DFT results

rSCAN gives rhombohedral bismuth an atomic volume of 36.8 Å³/atom. When it is measured, the volume is 35.07 Å³/atom (78 K, diffraction).
PBEsol predicts that rhombohedral PdNi (space group R-3m, #166) ((0001)-plane biaxial strain: +2%) has a strain perpendicular to the (0001) plane of -1.441 %.
r2SCAN predicts that SbB5P6 (space group Cm) has an electronic density of states near the Fermi level (within about 0.4 eV) of 0.136 states/eV per atom.
PBEsol gives Li2BaSrF6 (space group P4/mmm) an a of 3.895 Å, a lattice constant c of 7.787 Å, a theoretical density of 4.959 g cm⁻³ and a mean nearest-neighbour distance of 2.090 Å.
r2SCAN+rVV10 predicts that tetragonal ordered Mg0.5Cd0.5S (space group I-42d, #122) (remark: doubtful: it includes the strain energy of another functional's geometry) has an E_form of -1.25 eV per atom.
GFN1-xTB (tight binding) predicts that hexagonal TiMoS4 (space group P-6m2, #187) (under uniaxial strain of -1% in the [1-100] direction) (remark: doubtful: it relaxed to a cell whose proportions differ from the given one's by over 8%) has a calculated smallest valence-to-conduction band gap at the same k-point of 0.428 eV.
GW (G0W0@PBE) predicts that 4H-silicon carbide (space group P63mc, #186) has a calculated E_gap of 3.12 eV. In the lab, SiC (P63mc) shows a band gap of 3.27 eV (4H, indirect, exciton gap).
PET-MAD-S 1.6 (machine-learned potential) gives rhombohedral Li5NCl2 (space group R-3m, #166) (under uniaxial strain of +1.5% in the [1-100] direction) an atomic volume of 13.7 Å³/atom.
MACE-MPA-0 (machine-learned potential) predicts that tetragonal CdTi4P4S (space group I4/mmm, #139) (4 GPa) has an atomic volume of 18.1 Å³/atom.
MACE-MPA-0 (machine-learned potential) gives tetragonal HfCoNiSi2 (space group I-4m2, #119) (shear strain of +2.4% between the [001] and [110] directions) a strain energy of 2.381 meV/atom and a shearing stress of 2.335 GPa.
r2SCAN predicts that Au2CdSnS4 (space group I-42m) has an E_form of -0.28 eV per atom.
PBEsol gives rhombohedral NaSc2FeO6 (space group R-3, #148) an atomic volume of 11.4 Å³/atom.
LDA gives orthorhombic lead(II) oxide (PbO) (space group Pmn21, #31) (lattice parameters set to SnO values) a calculated smallest valence-to-conduction band gap at the same k-point of 1.755 eV. When unstrained PbO (P4/nmm) is measured, the smallest direct gap is 2.84 eV (300 K, optical absorption).
LDA predicts that Nb2CuAl (space group Pmmm) (+0.5% biaxial strain in the (001) plane) (remark: doubtful) has a mean magnitude of the group velocity on the Fermi surface of 3.454 10⁵ m/s.
PBEsol predicts that GaAlNP (space group P3m1) (-1.2% uniaxial strain along [11-20]) has a strain energy of 0.909 meV/atom and an axial stress under uniaxial loading (tensile positive) of -1.295 GPa.
r2SCAN predicts that tetragonal Sr3HfSnO7 (space group I4mm, #107) (remark: doubtful: it includes the strain energy of another functional's geometry) has an E_form of -3.12 eV per atom.
PBEsol gives face-centered cubic tungsten (remark: doubtful: the cell is unstable against strain in DFT) a C11 of 80.09 GPa, a C12 of 415.8 GPa and a C44 of -133.5 GPa.
PBEsol predicts that hexagonal AgAl (space group P-6m2, #187) ((0001)-plane biaxial strain: +2.4%) has an electronic density of states near the Fermi level (within about 0.2 eV) of 0.256 states/eV per atom, a mean magnitude of the group velocity on the Fermi surface of 9.675 10⁵ m/s, a strain energy of 10.18 meV/atom and a ⟨σ_∥⟩ (tension positive) of 3.829 GPa.
SCAN predicts that rhombohedral LaLuAl2O6 (space group R32, #155) has a calculated E_gap of 5.57 eV.
PBEsol gives tetragonal Sr2TaSnO6 (space group P4/mmm, #123) (remark: doubtful) an electronic density of states near the Fermi level (within about 0.2 eV) of 0.226 states/eV per atom.
vdW-DF predicts that trigonal Au4Ni2Pd3Sb3 (space group P3m1, #156) has an electronic density of states near the Fermi level (within about 0.4 eV) of 0.744 states/eV per atom, a spin polarization around the Fermi energy of -24.98 % and a largest local magnetic moment (spin contribution) of 0.663 μ_B.
PBE gives wurtzite boron phosphide (space group P63mc, #186) a frequency of the lowest Γ-point optical mode (negative values denote imaginary frequencies) of 215.6 1/cm, a one-third of the trace of the high-frequency dielectric tensor of 9.098, an orientationally averaged refractive index in the long-wavelength limit of 3.016 and an extraordinary minus ordinary refractive index of 0.086. Experimentally, BP (F-43m) has a refractive index of 3 (at 632.8 nm, 298 K, Brewster angle). Experimentally, BP (zincblende, F-43m) has an electronic permittivity of 8.6.
MS2 gives cubic LiAgS (space group F-43m, #216) an atomic volume of 17.8 Å³/atom.
PBEsol predicts that hexagonal ordered Ta0.5Nb0.5C (space group P-6m2, #187) has an E_form of -0.23 eV per atom.